Crystal	Space group	Case	Functional	Remark	Calculated electronic band gap [eV]	experiment
Ta2Cr2AlC3	P63/mmc	-	GGA-PBEsol	-	0.00	-
MgGeP2	I-42d	at 3 GPa	r²SCAN	-	1.61	MgGeP2 (sphalerite, F-43m) at ambient pressure: band gap = 2.0 eV
Mg2CdZnS4	P3m1	P3m1 order with 40% unlike pairs	HSE	-	3.08	-
orthorhombic ordered Cd0.75Hg0.25S	Amm2	-	r²SCAN	-	0.97	-
rhombohedral Ag3AsSe3	R3c	(0001) plane strained biaxially by +0.75%	HSE06@PBE	-	1.46	-
cubic PuAl3	-	-	HSE	not the ground state	0.00	-
monoclinic FeRu5Sn6	C2/m	-	HSE	-	0.00	-
monoclinic Rb2YBiS4	P2/m	-	r²SCAN	-	2.39	-
tetragonal MnN	I4/mmm	(100) plane strained biaxially by +2%	HSE	-	0.00	-
rhombohedral Ba2TlNbO6	R-3	uniaxial strain ∥ [0001]: +1.6%, transverse dimensions constant	HSE	-	3.59	-
TaCo	Pm-3m	-	LDA	not the ground state	0.00	-
monoclinic Mg3Cd2HgTe6	Cm	-3% [100] uniaxial strain	HSE	-	1.71	-
hexagonal Mg7Ga	P-6m2	constrained to the Mg7Sn lattice	HSE	-	0.00	-
tetragonal Rb3MnO4	I-42m	P = 0.5 GPa	DD-r2SCANH	-	5.67	-
monoclinic Zr2Ti3Ge4	P21/c	P = 2 GPa	GGA-PBEsol	-	0.00	-
AgMnS2	R3m	on the lattice of AgMnSe2	HSE	-	0.00	-
ZrRuCoGa	F-43m	-	HSE	doubtful	0.41	-
PbSb2O6	P-31m	-1.5% biaxial strain in the (0001) plane	PBE0@PBE	-	4.22	PbSb2O6 (P-31m): optical gap = 3.54 eV (taking the edge as indirect, at an unstated temperature, by diffuse reflectance, on a powder)
orthorhombic Fe5Co4Si3	Imm2	-	optPBE-vdW	-	0.00	-
orthorhombic PbZn3S2Se2	Pmm2	-	LDA	-	0.85	-
Pt3Mn4	R3	at 15 GPa	HSE	not the ground state	0.00	-
trigonal RuCu3Al6	P3m1	shear strain of +3.6% between the [1-100] and [0001] directions	r²SCAN	-	0.00	-
monoclinic Ru4NiAl5	C2/m	constrained to the Ru4NiSi5 lattice	HSE	-	0.00	-
hexagonal MoC2	P6/mmm	constrained to the MoB2 lattice	GGA-PBEsol	-	0.00	-
hexagonal YNi3Si2	P6/mmm	-	HSE	-	0.00	-
orthorhombic Sc2S3	Fddd	P = 0.5 GPa	DD-r2SCANH	-	2.21	Sc2S3 (Fddd) at ambient pressure: band gap = 2.78 eV
monoclinic C2N2O6S2	C2/c	P = 1.5 GPa	HSE06+D3(BJ)	-	5.34	-
hexagonal ordered Hf0.5Zr0.5As0.5P0.5	P-6m2	-	HISS	-	0.00	-
triclinic C2Cl16Si6	P-1	P = 4.5 GPa	r2SCAN+D3(BJ)	-	4.84	-
tetragonal ordered Al0.5In2.5Zr2	P4/mmm	-	HSE	-	0.00	-
cubic WCu3	Fm-3m	-3.6% biaxial strain in (001), no Poisson relaxation	GGA-PBEsol	-	0.00	-
monoclinic C10H8N2S2	P21/c	-	LDA	-	2.82	-